Computed values

DFT-r2SCAN gives Ti3Fe3C [Fd-3m] a volume of 12.8 Å3/atom. DFT-PBE gives GeSiTe3 [F-43m, #216] a volume of 56.3 Å3/atom. DFT-r2SCAN predicts that BBO [C2, #5] has a volume of 14.1 Å3/atom. Experiment gives BaB2O4 (R3c) a volume of 13.70 Å³/atom (153 K, diffraction). DFT-PBE gives Fe3NiP2 [Pmn2_1, #31] a volume of 11.0 Å3/atom. DFT-HSE06 gives quartz-type boron arsenate a volume of 10.5 Å3/atom. When it is measured, the volume is 10.25 Å³/atom (diffraction). r2SCAN+D3 gives CaF2·4H2O [C2, #5] a volume of 9.0 Å3/atom. r2SCAN+rVV10 gives Au3Cl6Rh [C2/m, #12] a volume of 21.9 Å3/atom. DFT-r2SCAN predicts that Cl3CoH3O [P6_3, #173] has a volume of 15.7 Å3/atom. DFT-r2SCAN predicts that KSb4TlZn4 [I222, #23] has a volume of 29.1 Å3/atom. r2SCAN+U predicts that Li2MnCrO4 [P-1] has a volume of 8.9 Å3/atom. DFT-HSE06 gives BiKO8S2 [R32, #155] a volume of 15.6 Å3/atom. DFT-PBE predicts that Ga2Zr [Cmmm, #65] has a volume of 18.1 Å3/atom. In experiments on Ga2Zr (Cmmm), the volume is 17.69 Å³/atom (diffraction). r2SCAN+rVV10 gives rubidium nickel tribromide [P6_3/mmc, #194] a volume of 27.3 Å3/atom. DFT-PBE predicts that CrCsF3 [I4/mcm, #140] has a volume of 18.3 Å3/atom. DFT-r2SCAN gives As2CoCsMn [P4/mmm, #123] a volume of 23.8 Å3/atom. DFT-PBE predicts that HfTaTe [P4/nmm, #129] has a volume of 24.1 Å3/atom. r2SCAN+U gives barium iron niobate [Fm-3m, #225] a volume of 13.4 Å3/atom. DFT-r2SCAN predicts that ordered Rb0.5Li0.5N3 [I4/mcm, #140] has a volume of 16.8 Å3/atom. DFT-r2SCAN predicts that NbFeCo4Al2 [P4/mmm] has a volume of 12.4 Å3/atom. DFT (LDA) gives Co13Sc2Zr3 [P3m1, #156] a volume of 12.2 Å3/atom. r2SCAN+rVV10 predicts that AcMg2InSe5 [Cmc21] has a volume of 24.5 Å3/atom. DFT-PBE predicts that Eu2MoN4Nb [P2/m, #10] has a volume of 12.6 Å3/atom. DFT-r2SCAN gives C2NV4 [P4_122, #91] (without spin polarization) a volume of 9.8 Å3/atom. DFT-r2SCAN gives Hf4Ta3N8 [R-3m] a volume of 11.6 Å3/atom. DFT-PBEsol gives Ba2MoO6Sr [P2_1/c, #14] a volume of 15.4 Å3/atom. DFT-r2SCAN gives magnesium hexafluorozirconate [Cmcm, #63] a volume of 17.3 Å3/atom. DFT-r2SCAN predicts that Ti4TaN5 [P-6m2] has a volume of 9.8 Å3/atom. r2SCAN+rVV10 predicts that K2Pb2Se2Te [I2_12_12_1, #24] has a volume of 33.3 Å3/atom. DFT-r2SCAN gives calcium orthotellurate [R3, #146] a volume of 13.4 Å3/atom. r2SCAN+rVV10 gives RbNdS2 [R-3m] a volume of 29.1 Å3/atom. In the lab, it shows a volume of 29.06 Å³/atom (293 K, diffraction). DFT-r2SCAN gives HfOsRuSi [F-43m, #216] a volume of 14.7 Å3/atom. r2SCAN+rVV10 predicts that Br6RbRu [R-3m, #166] has a volume of 30.8 Å3/atom.